[r2SCAN+rVV10] Hg2TlCl5 (space group #11): heat of formation = -0.94 eV atom⁻¹
[anisotropic Eliashberg theory in r2SCAN] CoGe2 (space group Cmce): r2SCAN superconducting critical temperature from the anisotropic Eliashberg equations with any spin–orbit coupling (SOC) correction applied = 0.0 K
[HSE06 with spin-orbit coupling where it matters, at 300 K] Cd2TeS (space group R3m), carriers: both: conduction-band DOS effective mass from HSE06 = 0.13 m_e, density of states effective mass of holes calculated with the HSE06 hybrid functional = 0.49 m_e
[HSE06+D3] CuNaF2 (space group #166): heat of formation = -2.02 eV atom⁻¹
[r2SCAN+rVV10] ordered InSb0.75As0.25 (space group #215): heat of formation = -0.23 eV atom⁻¹
[r2SCAN+rVV10] Si3O6S (space group Cmm2): V/N = 16.9 Å³ per atom
[DFT (r2SCAN)] TiNiSi-type CoMnGe: magnetisation μ0M = 1.20 T, Fermi-level spin polarization magnitude = 85 %, ferromagnetic stabilization energy relative to the lowest competing magnetic order = 53.7 meV per magnetic atom; vs measured: saturation moment per atom = 1.29 μB (polycrystal, 2 K, magnetometry to 7 T)
[HSE06, of the electrons alone, at long wavelengths] TiCuGdLaO6 (space group #4): refractive index = 2.208, double refraction = 0.071
[r2SCAN+D4] As2Te2S (space group #166): incompressibility = 35 GPa
[DFT (r2SCAN)] Ag2Mg2YBaLiSb4 (space group #11), (101) facet: E_surf = 0.43 J m⁻²
[DFT (r2SCAN)] BiCuLi2 (space group #216): crystallographic density Dx = 6.99 g/cm³, energy above the lowest-energy combination of other phases = 96 meV atom⁻¹, cohesive energy per atom = 2.66 eV atom⁻¹
[r2SCAN+rVV10] Hf4GeSe9 (space group #166): m*e along the lightest axis = 0.23 m_e, m*e along the heaviest axis = 0.40 m_e, CB to CB+1 separation ΔE at the CBM k-point = 0.17 eV, smallest vertical gap to the next band up among states near the conduction band edge = 0.08 eV, energy separation between the CBM and the opposite-spin conduction band edge = 0.00 eV, smallest principal effective mass of holes = 0.81 m_e